Calculated properties

pyrope (Mg3Al2Si3O12) | HSE06 hybrid DFT | isotropic modulus of rigidity: 90.1 GPa | aggregate Young's modulus: 230 GPa | orientation-averaged Poisson's ratio: 0.277 | elastic tensor component C11: 295 GPa | elastic tensor component C12: 111 GPa | elastic tensor component C13: 111 GPa [observed: shear modulus = 90 GPa (garnet), Poisson's ratio = 0.274 (295 K, Voigt-Reuss-Hill average of measured elastic constants), C11 = 296.2 GPa (pyrope, garnet, single crystal, 298 K), C12 = 111.1 GPa (single crystal, Brillouin spectroscopy)]